Formula; Symmetry; System; measured; Functional; Atomic volume [Å³ per atom]
delta-NW; P-6m2; -; volume 10.23 Å³/atom (diffraction); PBE; 10.4
FeLaS3; R3m; at a pressure of 4.5 GPa; -; PBE; 18.3